DFT results

GW (G0W0@PBE) run on Al2BP2As (No. 156) finished: computed widest band gap in the vicinity of the Fermi level = 1.738 eV, computed HOMO-LUMO gap = 1.738 eV
HSE06 run on scheelite-type YVO4 finished: computed widest band gap in the vicinity of the Fermi level = 4.535 eV, computed HOMO-LUMO gap = 4.535 eV [experiment: YVO4 (zircon, I41/amd): band gap = 3.8 eV (single crystal, optical absorption and reflectance)]
HSE06 run on ordered W0.25Mo0.75Se0.75Te1.25 (No. 1), Sb on the Te site (site 2 of 5), 1 of 10 replaced finished: computed widest band gap in the vicinity of the Fermi level = 0.669 eV, computed HOMO-LUMO gap = 0.000 eV
HSE06 run on Ba2LaRuO6 (R-3), Y substituting for Ba, 1 in 6 (remark: not the ground state; doubtful) finished: computed widest band gap in the vicinity of the Fermi level = 1.229 eV
r2SCAN+rVV10 run on Cs3ReO4 (No. 44), Se on the O site (5-fold site), 1 of 16 replaced finished: computed widest band gap in the vicinity of the Fermi level = 1.427 eV, computed HOMO-LUMO gap = 1.427 eV
HSE06 run on Rb2LiLuCl6 (Fm-3m), neutral Cl vacancy, 40-atom cell finished: computed widest band gap in the vicinity of the Fermi level = 4.615 eV, computed HOMO-LUMO gap = 1.427 eV, net spin magnetization integrated over the cell = 1 Bohr magnetons, largest local spin magnetic moment μ_spin = 0.115 Bohr magnetons
HSEsol run on SrZnC2O6 (No. 148), S on the O site, 2.38% S-doped finished: computed widest band gap in the vicinity of the Fermi level = 5.127 eV, computed HOMO-LUMO gap = 5.127 eV
mTASK run on SrCu2Se2 (No. 164) finished: computed widest band gap in the vicinity of the Fermi level = 1.740 eV, computed HOMO-LUMO gap = 1.740 eV
HLE16 run on NaAuO2 (Cmcm), Mg substituting for Au, 1 in 8 finished: computed widest band gap in the vicinity of the Fermi level = 1.196 eV, computed HOMO-LUMO gap = 0.000 eV
GW (G0W0@HSE06) run on ZnGeO3 (Pnma) finished: computed widest band gap in the vicinity of the Fermi level = 4.768 eV, computed HOMO-LUMO gap = 4.768 eV
r2SCAN+rVV10 run on ordered Cd0.375Hg0.125Zn0.5S (No. 6), Li on the Zn site (site 1 of 4), 1 of 8 replaced finished: computed widest band gap in the vicinity of the Fermi level = 1.654 eV, computed HOMO-LUMO gap = 0.000 eV
SOGGA run on GeGa2O4 (No. 40), Sn on the Ga site, 1 of 12 replaced (remark: doubtful) finished: computed widest band gap in the vicinity of the Fermi level = 1.417 eV
EV93 run on thortveitite (Sc2Si2O7) (No. 12) finished: computed widest band gap in the vicinity of the Fermi level = 4.593 eV, computed HOMO-LUMO gap = 4.593 eV
HSE06 run on BaMnP2S8 (P-3), Ti substituting for P, 1 in 6 (remark: doubtful: the result may have an error that comes from the set-up or the analysis) finished: computed widest band gap in the vicinity of the Fermi level = 0.715 eV
evGW0@r2SCAN run on Mg5S4Se (I4/mmm) finished: computed widest band gap in the vicinity of the Fermi level = 4.171 eV, computed HOMO-LUMO gap = 4.171 eV
HISS run on Ba2F2BrI (No. 99), S on the Br site, 1 of 4 replaced (remark: doubtful) finished: computed widest band gap in the vicinity of the Fermi level = 2.811 eV
HSE06 run on Cu2ZrS3, As on the S site (next to 2 Cu and 2 Zr) in a sheet, 1 of 18 replaced finished: computed widest band gap in the vicinity of the Fermi level = 1.346 eV, computed HOMO-LUMO gap = 0.000 eV
HSE06 run on AgAlS2 (No. 156), Bi on the S site (4-fold site), 5.56% Bi-doped finished: computed widest band gap in the vicinity of the Fermi level = 0.709 eV, computed HOMO-LUMO gap = 0.000 eV, largest local spin magnetic moment μ_spin = 0.306 Bohr magnetons [experiment: undoped AgAlS2 (I-42d): band gap = 3.19 eV (single crystal, 300 K, thermoreflectance)]
r2SCAN run on ordered Mg0.875Zn0.125O (No. 123), neutral Mg-site vacancy (site 4 of 4), 32-atom simulation cell finished: computed widest band gap in the vicinity of the Fermi level = 4.317 eV, computed HOMO-LUMO gap = 0.000 eV
HSE06 run on ordered Cd0.5Zn0.5Te (No. 115), neutral O interstitial, 32-atom simulation cell (remark: doubtful) finished: computed widest band gap in the vicinity of the Fermi level = 1.789 eV, computed HOMO-LUMO gap = 1.789 eV
DD-RSH-CAM run on Hf3ZrS2Se6 (P3m1) finished: computed widest band gap in the vicinity of the Fermi level = 1.130 eV, computed HOMO-LUMO gap = 1.130 eV
HSE06 run on Y2ZrO5 (No. 15), neutral O-site vacancy (site 2 of 3), 32-atom simulation cell finished: computed widest band gap in the vicinity of the Fermi level = 3.693 eV, computed HOMO-LUMO gap = 1.753 eV
CAM-B3LYP run on orthorhombic CaTiO3 (Pnma), Zn substituting for Ca, 1 in 8 finished: computed widest band gap in the vicinity of the Fermi level = 7.316 eV, computed HOMO-LUMO gap = 7.316 eV [experiment: undoped CaTiO3 (Pnma): band gap = 3.49 eV]
r2SCAN run on triclinic BiNbO4, Pt on the Bi site (7-fold site), 25% Pt-doped finished: computed widest band gap in the vicinity of the Fermi level = 2.041 eV, computed HOMO-LUMO gap = 0.287 eV [experiment: undoped BiNbO4 (P-1): band gap = 3.36 eV (powder, diffuse reflectance)]